Calculations on CCC on the Al-terminated (110) surface of Al₃Ta with rev-vdW-DF2 (remark: this method missed its lab check) yield a formation energy (against CH4(g) and H2(g)) of 4.41 eV.

With rev-vdW-DF2, we obtain for Nb₄O₅ in No. 137 (remark: open d shells are described poorly without a U) a volume of 11.9 Å³/atom. As measured, it has a volume of 11.83 Å³/atom (diffraction).

Calculations on MoF6 adsorbed on a full inhibitor layer of ethanol (bound by EtOH → C2H5O* + ½ H2; 6.7 per nm²), less one molecule per cell, on TiN (100), bare (surface cell area 1.78 nm²) with r²SCAN+rVV10 yield a shortest distance from the molecule's F to the surface's Ti of 1.94 Å, a height of the precursor's Mo above the undisturbed layer's top heavy atom of -1.3 Å and a net Bader charge of the adsorbed molecule of -1.62 e.

With HSE06, we obtain for iron substituting for magnesium (Fe_Mg) in B1 MgO (remark: this method missed its lab check on levels) a zero phonon line (electron capture at charge +1) of 3.58 eV, a relaxation energy (electron capture at charge +1) of 1.24 eV, a mean phonon energy (electron capture at charge +1) of 77 meV, a lower bound on the Huang Rhys factor (electron capture at charge +1) of 16.0, a classical barrier to nonradiative capture (electron capture at charge +1) of 1.11 eV and an emission peak if radiative (electron capture at charge +1) of 2.34 eV.

Calculations on a free-standing (010) slab of polar orthorhombic (Pca21) HfO₂ with 6 cation layers (bulk P along [001], HF surface density of 1 per 26 Å² on each of the two faces) with one-shot HSE06 on r²SCAN+rVV10 orbitals and geometries (remark: this method missed its lab check; sensitive to the arrangement of H; the k-mesh can miss a band edge) yield an ionisation energy (from the bulk band edge, mean of both faces) of 9.05 eV.

With r²SCAN+rVV10 with HSE06 band edges, we obtain for interstitial lithium (Liᵢ) in 1T-HfS₂ in No. 164 (remark: a lower state may be missing) a highest stable charge of 1 e and a lowest stable charge of 0.00 e.

With HSE06-D3(BJ)//r²SCAN+rVV10, we obtain for the reaction O-H* + HfCp(NMe2)3 → O-Hf(C5H5)(NMe2)2* + HNMe2 (HfCp(NMe2)3 = (cyclopentadienyl)tris(dimethylamido)hafnium) at a full inhibitor layer of butyltrihydroxysilane (bound by Si(nBu)(OH)3 + H* → SiC4H11O2* + H2O; 2.8 per nm²), less one molecule per cell, on amorphous SiO₂ surface with an OH density of 4.1 nm⁻² (surface cell area 1.45 nm²) (remark: not checked against measurements; one patch of a glass that a learned potential made; the slab has a lower form) a transition-state energy (relative to the separated reactants) of -1.12 eV, a shift of the transition-state energy by the inhibitor (inhibited less uninhibited surface, each at its best site) of 0.55 eV, a reaction energy (from the separated reactants to the adsorbed products) of -1.77 eV and a reaction energy (from the separated reactants to the separated products) of -1.08 eV.

Calculations on the gas-phase reaction NbO(OEt)3 → NbO(OEt)2 + OEt with a collision-limit estimate on ωB97M(2)//PBE0-D3(BJ) (remark: not checked against measurements) yield a log10 of an upper bound on the high-pressure rate constant in s⁻¹ (200 °C) of -29.7, a log10 of an upper bound on the high-pressure rate constant in s⁻¹ (300 °C) of -21.1 and a log10 of an upper bound on the high-pressure rate constant in s⁻¹ (400 °C) of -15.0.